tetragonal ThSbTe in P4/nmm, no. 129 was studied in PBE, where its heat of formation equals -1.04 eV/atom.

hexagonal Ca3Pd2PtP3 in P-62m, no. 189 was studied in r2SCAN, where its magnetic moment equals 0.00 μB per atom.

Within r2SCAN, trigonal TlGeSbO6 in P312, no. 149 is found to have a heat of formation of -1.44 eV/atom.

Within r2SCAN, LaOsH6 in R-3m is found to have a crystallographic density Dx of 7.10 g/cm³, an energy relative to competing phases of 207 meV/atom, a cohesive energy of 3.51 eV/atom and a D(EF) of 0.15 per eV per atom.

Within r2SCAN, L12 Pt3Sn in Pm-3m is found to have an average volume per atom of 16.3 Å³/atom. In experiments on it, the volume is 16.00 Å³/atom (diffraction).

Ba3CaP2Br2 in Cm was studied in evGW0, where its theoretical Eg equals 2.63 eV.

Within r2SCAN+rVV10, monoclinic TaO2(ClO2) in P2, no. 3 is found to have a crystallographic density Dx of 5.20 g/cm³ and a cohesive energy of 5.14 eV/atom.

cubic BiRhS in P2_13, no. 198 was studied in r2SCAN+D4, averaged at 300 K, where its average hole effective mass equals 0.43 m0.

Within r2SCAN, trigonal Zr2In2Pb5C in P-3m1, no. 164 is found to have a crystallographic density Dx of 9.55 g/cm³, an energy relative to competing phases of 90 meV/atom, a cohesive energy of 4.04 eV/atom and a D(EF) of 0.52 per eV per atom.

AgTiI5 in I-4 was studied in r2SCAN+rVV10, where its average volume per atom equals 37.6 Å³/atom.

tetragonal MgPt2ZnSn2 in I-42d, no. 122 was studied in r2SCAN+rVV10, where its magnetic moment equals 0.00 μB per atom.

Within r2SCAN, of the electrons alone, at long wavelengths, orthorhombic NaAuTe in Pnma, no. 62 is found to have a birefringence Δn of 0.467 and a refraction index of 2.729.

hexagonal RbScO2 in P6_3/mmc, no. 194 was studied in r2SCAN, where its high-frequency dielectric constant ε∞ equals 3.76, its frequency of the lowest-lying optical mode equals 70 1/cm, its maximum zone-center phonon frequency with LO-TO splitting equals 601 1/cm, its maximum principal refractive index n_max equals 1.98 and its maximum principal-axis Born charge Z* for Sc equals 4.22 e.

Within r2SCAN, monoclinic CaBN in C2/m, no. 12 is found to have a crystallographic density Dx of 2.65 g/cm³, a cohesive energy of 5.39 eV/atom and a D(EF) of 0.192 per eV per atom.

Within r2SCAN, tetragonal ThSe in P4/nmm, no. 129 is found to have a lowest principal value of ρe-ph at room temperature from the r2SCAN functional of 18.75 uOhm cm, a ρ_max/ρ_min over crystal directions in r2SCAN of 1.53, a ρph(77 K) from Ziman's formula with r2SCAN of 4.49 uOhm cm, a temperature coefficient of resistivity (TCR) due to electron-phonon scattering at room temperature, calculated with r2SCAN of 0.344 % per K, a Drude mean free time of electrons at room temperature from the r2SCAN functional of 12.3 fs and a r2SCAN plasma frequency of 4.33 eV.

Within HSE06, rhombohedral BaAl2Ge2O8 in R-3, no. 148 is found to have a theoretical minimum vertical gap between the valence and conduction bands of 5.65 eV.

tetragonal BaB2S4 in I422, no. 97 was studied in r2SCAN+rVV10, where its average volume per atom equals 21.2 Å³/atom. Experimentally, BaB2S4 (Cc) has a volume of 20.99 Å³/atom (diffraction).

tetragonal Ti2PdSb3 in P-4m2, no. 115 was studied in r2SCAN, where its magnetic moment equals 0.00 μB per atom.

Within r2SCAN, trigonal LiTaMoO6 in P31c, no. 159 is found to have a crystallographic density Dx of 6.44 g/cm³ and a cohesive energy of 6.09 eV/atom.

Within r2SCAN+rVV10, cubic TlAgSe in F-43m, no. 216 is found to have a static dielectric constant κ of 58.2.

Within r2SCAN, CaRu2Al2B in P4/mmm is found to have a room-temperature resistivity of 19.6 uOhm cm.

Within r2SCAN+rVV10, orthorhombic CdCrO4 in Cmcm, no. 63 is found to have a magnetic moment of 0.00 μB per atom.

Within HSE06, double perovskite Ba2InSbO6 is found to have a theoretical minimum vertical gap between the valence and conduction bands of 2.71 eV, a crystallographic density Dx of 7.12 g/cm³ and an energy relative to competing phases of -56 meV/atom. As measured, Ba2InSbO6 (tetragonal) has a density of 7.33 g/cm³.

Within r2SCAN+rVV10, orthorhombic BaSiN2 in Cmce, no. 64 is found to have a magnetic moment of 0.00 μB per atom.